DFT results

* Ag5Sn2 in P-1, +1.6% biaxial strain in the (010) plane: PET-MAD-S 1.6 (machine-learned potential) atomic volume 19.6 A^3/atom
* Ag2Cu3Ru4 in Imm2, 4 GPa: r2SCAN meta-GGA calculated band gap 0.00 eV
* PbAu6Sr2 in Fm-3m: HSE06 hybrid DFT calculated band gap 0.00 eV
* Rh2CoAgAl4 in R-3m: DFT (PBEsol) electronic density of states near the Fermi level (within about 0.2 eV) 0.525 states/eV per atom, elastic stiffness constant C11 276.8 GPa, elastic stiffness constant C12 149.7 GPa, elastic stiffness constant C13 113.3 GPa, elastic stiffness constant C33 272.0 GPa, elastic stiffness constant C44 30.60 GPa
* Ag2MgBaP2O8 in P-3: DFT (PBEsol) atomic volume 12.4 A^3/atom
* Y4SbTe3 in Cmmm: OFR2 electronic density of states near the Fermi level (within about 0.2 eV) 0.493 states/eV per atom
* ZnMg5 in Pmma: DFT (PBEsol) formation energy from the elements -0.01 eV per atom
* CuGdSi in P63/mmc, -3% isotropic strain within the (10-10) plane: DFT (PBEsol) unit cell dimension c 7.317 Å, density ρ 7.798 g cm⁻³, mean NN distance 2.548 Å, smallest first-neighbour distance of copper 2.343 Å, maximum distance from Cu to its first-shell neighbors 2.402 Å, strain perpendicular to the (10-10) plane 1.886 %
* L10 FeNi in P4/mmm, at 8 GPa: DFT (PBEsol) minimum optical phonon frequency ω_min at the Γ point (imaginary modes negative) 225.1 cm-1
* AlPt2CaSi in P4/nmm: DFT (PBEsol) bulk modulus B 127 GPa
* Zn2GdGe2 in I4/mmm: DFT (PBEsol) formation energy from the elements -0.42 eV per atom
* β-tungsten(VI) oxide in Pbcn, 8 GPa: r²SCAN+SOC atomic volume 12.1 A^3/atom [experiment: WO3 (P21/c) at ambient pressure: volume = 13.24 Å³/atom (diffraction)]
* ordered Ba0.25Sr0.5Ca0.25S in Cmmm, -2% isotropic strain within the (001) plane: PBE0 calculated band gap 3.87 eV
* CuCd5O6 in P31m: DFT (PBEsol) magnetization M 0.08 Bohr magnetons per atom
* Al3Co3Nb2TaLi3 in Imm2, Imm2 configuration, 100% heteroatomic pairs: HISS calculated band gap 1.32 eV
* Hf5Te4 in I4/m, +1% biaxial strain in the (001) plane: r2SCAN meta-GGA electronic density of states near the Fermi level (within about 0.2 eV) 0.509 states/eV per atom, total energy per atom referenced to zero strain 1.514 meV per atom, average in-plane stress (tensile positive) 0.882 GPa